Calculated properties

- ZrWS4 in P2/m, No. 10, under 1.5 GPa: GFN1-xTB (tight binding) (remark: doubtful: it relaxed to a cell whose proportions differ from the given one's by over 8%) calculated bandgap energy 0.00 eV
- NbWSe3S, sheet, +0.8% biaxial strain in its plane: DFT (PBEsol) work function φ 5.55 eV
- TaMoCo6 in P4/mmm, No. 123: DFT (PBE) heat of formation -0.13 eV/atom
- P4SeS5 in Cm, No. 8: PBE+D3(BJ) lattice parameter a 12.69 Å, cell length b 3.417 Å, lattice constant c 8.816 Å, mass per unit volume 3.159 g cm⁻³, ⟨d_NN⟩ 2.236 Å, angle β between the conventional lattice vectors a and c 92.31 degrees
- In2GaSb2As in Imm2: DFT (PBEsol) mass per unit volume 5.638 g cm⁻³, ⟨d_NN⟩ 2.612 Å, lattice parameter a 4.401 Å, cell length b 13.27 Å, lattice constant c 6.230 Å, avg. NN distance at the Sb site (4 neighbors) 2.762 Å
- MnPd in Pm-3m: DFT (PBE) (remark: not the ground state) magnetic moment 2.26 μB per atom
- LuBi2O4Cl in P4/mmm, -1.5% biaxial strain in the (001) plane: PET-OMat-S+D3(BJ) (machine-learned potential) atomic volume 15.9 A^3/atom [experiment: unstrained LuBi2O4Cl (P4/mmm): volume 16.18 Å³/atom (diffraction)]
- Al5P3As2 in Imm2: GFN1-xTB (tight binding) bulk elastic modulus 69 GPa
- InAuSb2 in P-4m2: MACE-MPA-0 (machine-learned potential) softest optical mode frequency at q = 0 (negative if unstable) 31.56 cm^-1
- Ag2PbGeO4 in Ama2: r2SCAN meta-GGA m_e* 0.98 mₑ
- LiCa2Tl in Fm-3m, No. 225: PBE+D3(BJ) bulk elastic modulus 30 GPa
- LaLuAl2O6 in Imm2, No. 44: revTPSS m_e* 0.76 mₑ
- tetragonal La2CoO4 in I4/mmm, No. 139: PW91 magnetic moment 0.29 μB per atom
- Sc2GaBiO6 in Cm, No. 8: DFT-LDA calculated bandgap energy 1.90 eV
- Ge3S5Se, free-standing 2D crystal, using the Sn3S5Se cell parameters: DFT (PBE) (remark: doubtful) valence band maximum below the vacuum level 6.54 eV
- W2V2Se3Te5 in P3m1, No. 156, using the W2Mo2Se3Te5 cell parameters: rev-vdW-DF2 density of states N(E) averaged over approximately E_F ± 0.4 eV 0.402 states/eV per atom, spin polarisation near the Fermi level -21.75 %, largest atomic spin magnetic moment 0.805 μB
- Zn3STe2 in C222, +2.4% biaxial strain in the (001) plane: DFT (PBEsol) calculated bandgap energy 0.97 eV
- RuCo2Ni2Si10 in I4mm, No. 107: PW91 (remark: doubtful: it includes the strain energy of another functional's geometry) heat of formation -0.33 eV/atom
- BaFe2Al9 in P6/mmm, No. 191: DFT (PBE) (remark: doubtful) density of states N(E) averaged over approximately E_F ± 0.4 eV 0.530 states/eV per atom
- δ-AuSn: DFT (PBEsol) lattice parameter a 4.336 Å, lattice constant c 5.532 Å, mass per unit volume 11.64 g cm⁻³, ⟨d_NN⟩ 2.813 Å, shortest Au–X distance (X any atom) 2.766 Å [experiment: a = 4.322, c = 5.523 Å (hP4), density 11.833 g/cm³ (287.8 K, specific gravity of alloy at this composition)]
- Sn3S5Se, free-standing 2D crystal: r2SCAN meta-GGA calculated bandgap energy 1.53 eV
- Ti3NiSi4 in Pm: DFT (PBE) density of states N(E) averaged over approximately E_F ± 0.2 eV 0.486 states/eV per atom
- InGaS2, free-standing 2D crystal, using the InGaSe2 cell parameters: revTPSS (remark: doubtful) electron affinity χ 4.80 eV
- NiClI, free-standing 2D crystal, -1.2% in-plane biaxial strain: LDA+U (remark: doubtful) magnetic moment 0.67 μB per atom
- LaAlO3 in I4/mcm, No. 140: DFT (PBE) ΔE (vs. Pm-3m phase) -6.43 meV atom⁻¹
- Sr2ZrSnO6 in I4/m, No. 87, under uniaxial strain of +1.6% in the [001] direction: DFT (PBEsol) strain energy 2.682 meV atom⁻¹, uniaxial stress σ (positive in tension) 4.064 GPa
- W2MoVS8 in Pmm2, No. 25: r2SCAN meta-GGA density of states N(E) averaged over approximately E_F ± 0.4 eV 0.222 states/eV per atom
- Mg3Ir in P63/mmc, +3% biaxial strain in the (0001) plane: DFT (PBEsol) atomic volume 19.2 A^3/atom [experiment: unstrained Mg3Ir (P63/mmc): volume 18.43 Å³/atom (diffraction)]
- TaVO5 in P21/m, No. 11: optB88-vdW (remark: doubtful: the cell's symmetry or starting geometry may have kept it from a lower structure) direction-averaged hole mass m_h (harmonic mean) 2.668 mₑ
- CaC2-type BaO2, under uniaxial strain of +1% in the [100] direction: DFT (PBEsol) atomic volume 16.1 A^3/atom [experiment: unstrained BaO2 (I4/mmm): volume 16.52 Å³/atom (diffraction)]
- CdMgPt4 in P-6, No. 174: optB88-vdW density of states N(E) averaged over approximately E_F ± 0.2 eV 0.460 states/eV per atom
- Na2LiS3 in Amm2, No. 38, +2% equibiaxial strain in (001), other strain components zero: DFT (PBE) direction-averaged hole mass m_h (harmonic mean) 0.931 mₑ